CsPaO3 (C2/m) | r2SCAN+rVV10 | density 6.33 g/cm³ | energy above competing phases 83 meV/atom | cohesive energy 6.51 eV/atom
WOs3B4 (Fmm2) | r2SCAN | volume 10.5 Å³/atom
KRhIn3 (Pm-3m), (110) surface | r2SCAN | work function 3.48 eV
rhombohedral Ba₂Pd₃Ge (R3̄m) | r2SCAN | volume 22.1 Å³/atom
cubic LaRhSb (F4̄3m), (100) surface plane | r2SCAN | work function 3.60 eV
Ge:Ga (60 nm, 1.5×10²⁰ cm⁻³) on Ge:As (1×10¹⁸ cm⁻³) annealed for 40 s at 750 °C | r2SCAN solubilities by mass action, with pair-diffusion equations | active dopant at the surface 15.0 10¹⁹ cm⁻³
Pb7BeI16 (Cm) | rev-vdW-DF2 | volume 42.2 Å³/atom
trigonal SrGaSiH (P3m1) | r2SCAN | net moment 0.00 μB/atom
alpha-ZrNCl (Pmmn), (001) surface | r2SCAN+rVV10 | surface energy 0.11 J/m2
SrCu4As2 (R-3m) | PBE | net moment 0.00 μB/atom
TlOCl (Aem2) | HSE06 | computed least direct gap 2.11 eV
orthorhombic CsCaZrF₇ (Cmcm), ion: Mn2+ | a hybrid's calculation of manganese's light (HSE06 ΔSCF on r2SCAN+U's structure, scaled to measurement) | energy of Mn²⁺'s emission 2.37 eV
TiCoCuSn (F-43m) | r2SCAN | net moment 0.00 μB/atom
orthorhombic InOF (Pbcm), (111) surface plane | r2SCAN+rVV10 | semilocal ionisation energy 6.69 eV | semilocal electron affinity 4.89 eV
tetragonal LiScC (P4/nmm) | r2SCAN | density 3.10 g/cm³ | energy above competing phases 166 meV/atom | cohesive energy 4.64 eV/atom | states at Fermi level 0.09 per eV per atom
tetragonal LiGaSnS₄ (I4̄), (100) surface plane | r2SCAN+rVV10 | semilocal ionisation energy 7.13 eV | semilocal electron affinity 4.38 eV
LiNb2Se4 (Pnnm) | r2SCAN | computed band gap 0.00 eV
Si–Si dimer with H₃CO– on the left atom and –Cl on the right under +1% applied strain | Quantum ESPRESSO (PBE, equivalent core) | Si 2p shift of the left atom 0.78 eV | Si 2p shift of the right atom 0.66 eV
triclinic Zn₃(PO₄)₂ (P1̄) | PBEsol | computed least direct gap 3.39 eV
PdBi (P63/mmc) | r2SCAN | density 11.57 g/cm³ | energy above competing phases -47 meV/atom | cohesive energy 3.49 eV/atom | states at Fermi level 0.42 per eV per atom; vs experimental value: density 11.88 g/cm³ (sobolevskite, X-ray density)
orthorhombic SrSc₂Se₄ (Pnma), start: r²SCAN | GW (G0W0 from r2SCAN) | computed band gap 2.35 eV
brucite Mg(OH)₂ | r2SCAN+rVV10 | net moment 0.00 μB/atom
barium in Al₁₆Ga₂₀N₃₆ | HSE06 with charge correction, and PBE+U band edges corrected to HSE06 | level above the valence edge 1.547 eV
Sc4O4SeS (P63/mmc) | HSE06 | computed band gap 2.18 eV